Computed values

## BSF in Amm2, orthorhombic
DD-r2SCANH results
calculated band-gap energy: 5.40 eV

## ScCu₄Cd in F4̄3m, cubic, constrained to the ScCu₄In lattice
LDA results
calculated band-gap energy: 0.00 eV

## ordered Mo₀.₄W₀.₆N in P6̄m2, hexagonal
HSE06 results
calculated band-gap energy: 0.00 eV

## Al₂CTe in I4̄2d, tetragonal
HSE06 results
calculated band-gap energy: 1.41 eV

## scandium orthoniobate in Cmc2₁, orthorhombic
HSE06 results
calculated band-gap energy: 4.57 eV
expt.: ScNbO4 (monoclinic wolframite-type, P2/c): band gap = 4.8 eV (powder, UV-vis diffuse reflectance)

## Bi₄Se₃O₄ in Amm2, orthorhombic, (010) biaxial strain, ε∥ = -3.6%, ε⊥ = 0
PBEsol results
calculated band-gap energy: 0.39 eV

## ordered In₀.₅Al₀.₅P₀.₅As₀.₅ in Pmm2, orthorhombic, +1.5% [001] uniaxial strain, lateral dimensions fixed
r2SCAN+D3(BJ) results
calculated band-gap energy: 1.31 eV

## ordered Zn₀.₅Cd₀.₅Se₀.₂₅Te₀.₇₅ in Amm2, orthorhombic
HSE06 results
calculated band-gap energy: 1.33 eV

## ordered Hf₀.₅Ti₀.₅O₂ in Pmn2₁, orthorhombic
r2SCAN results
calculated band-gap energy: 2.90 eV
expt.: Hf0.5Ti0.5O2 (orthorhombic, Pbcn): optical gap = 3.42 eV (film, annealed, indirect allowed transition, XPS Hf:Ti 0.38:0.62, optical absorption)

## Zr₅ScC₃ in Cm, monoclinic
HSE06 results
calculated band-gap energy: 0.00 eV

## SbGaO3 in Pcca
HSE06 results
calculated band-gap energy: 2.71 eV

## ordered Mg₀.₄Zn₀.₆S₀.₂Se₀.₈ in R3m, rhombohedral
vdW-DF2 results
calculated band-gap energy: 1.78 eV

## wurtzite zinc(II) selenide
DSH results
calculated band-gap energy: 2.93 eV
expt.: band gap = 2.8 eV (wurtzite, 0 K, direct)

## TaZrC₂ in R3m, rhombohedral, constrained to the TaNbC₂ lattice
HSE06 results
calculated band-gap energy: 0.00 eV

## Fe2AlGa3O8 in R-3m
v2-sregTM results
remark: not the ground state
calculated band-gap energy: 0.00 eV

## SrSb in P6₃/mmc, hexagonal
LDA results
calculated band-gap energy: 0.00 eV